Calculations on B2NAs (P3m1) with MACE-MPA-0 (machine-learned potential) yield an atomic volume of 10 A^3/atom.
Calculations on Pb6SeS2Te3 (Cm) with PBEsol yield an atomic volume of 30 A^3/atom.
With MACE-MPA-0 (machine-learned potential), we obtain for TiHfWNbO8 (#6) an atomic volume of 12 A^3/atom.
Calculations on ZnHgS2 (#156) with PET-OMat-S (machine-learned potential) yield an atomic volume of 23 A^3/atom.
Calculations on Sc2O3 (R-3c) with r2SCAN+rVV10 yield an atomic volume of 12 A^3/atom. When Sc2O3 (Ia-3) is measured, the volume is 11.92 Å³/atom (diffraction).
Calculations on Mg2Zn3Cd3O8 (Pm) with r²SCAN yield an atomic volume of 13 A^3/atom.
With PBEsol, we obtain for HfV2TiO8 (Pm) an atomic volume of 17 A^3/atom.
With PBEsol, we obtain for Cd2SeTe (P3m1) an atomic volume of 31 A^3/atom.